compound & symmetry & case & theory & remark & result & experiment \\
\hline
Cd2Zn4STe2Se3 & Cm & -1% biaxial strain in the (001) plane & r2SCAN & - & volume per atom 25.7 Å^3/atom & - \\
MoVCrN3 & P3m1 & - & LDA & - & total magnetic moment per atom 0.21 μB per atom & - \\
PbSrOSe2 & Pnma & - & HSE06 & doubtful: the gap is so narrow that the bands may be crossed or inverted & calculated minimum direct band gap 0.090 eV & - \\
SnTl2Cl6 & Fm-3m & +1.5% (001) biaxial strain & MS2 & - & volume per atom 28.2 Å^3/atom & unstrained SnTl2Cl6 (Fm-3m): volume 27.53 Å³/atom (diffraction) \\
Sc2LiNaS4 & P3m1 & -3% (0001) biaxial strain & sX-LDA & - & calculated energy gap 1.91 eV & - \\
Mg6Pb2Se4Te3S & Fmm2 & -1% (001) biaxial strain & PBEsol+D3(BJ) & - & electron band mass 0.36 mₑ & - \\
As4Te2S & R-3m & - & PET-OMat-S+D3(BJ) (machine-learned potential) & doubtful: it relaxed to a cell whose proportions differ from the given one's by over 8%; without LO-TO splitting & highest-frequency Γ mode without LO–TO splitting 242 cm⁻¹ & - \\
SO3 & P-421c & at 2 GPa & rev-vdW-DF2 & - & volume per atom 12.3 Å^3/atom & SO3 (Pna21) at ambient pressure: volume 14.34 Å³/atom (diffraction) \\
Ru3Ti5 & P4/mmm & - & HSE06 & doubtful: it includes the strain energy of another functional's geometry & formation energy from the elements -0.75 eV per atom & - \\
NiAuS2 & P2/c & - & r2SCAN & - & minimum optical phonon frequency ω_min at the Γ point (imaginary modes negative) 45.27 cm⁻¹ & - \\
Ni2Li7 & P-31m & - & MACE-MPA-0 (machine-learned potential) & - & minimum optical phonon frequency ω_min at the Γ point (imaginary modes negative) -61.37 cm⁻¹ & - \\
AlGa2N3 & P3m1 & +2% (0001) biaxial strain & PET-OMat-S (machine-learned potential) & - & E_strained − E_unstrained 11.39 meV atom⁻¹; mean biaxial stress (tension positive) 7.797 GPa & - \\